Calculated properties

rVV10 gives Hf3ScTe8 in C2/m a lowest optical phonon frequency at Γ (imaginary shown as negative) of 51.43 1/cm.
MACE-MPA-0 (machine-learned potential) gives a neutral Sc vacancy (site 4 of 4) in Sc7AlN8 in Pmmm (32-atom cell, from the pure elements) an energy of formation of 8.0 eV.
r2SCAN gives the (001) AuPtHf2 surface in P21/m (12.6 Å film) a specific surface energy of 1.7 J/m2.
HISS predicts that the (110) Hg2CuTi-type GaCoMn2 surface (8.0 Å film) has a theoretical E_gap of 0.0 eV. In experiments on bulk GaCoMn2 (F-43m), the band gap is 0 eV (metallic, no gap).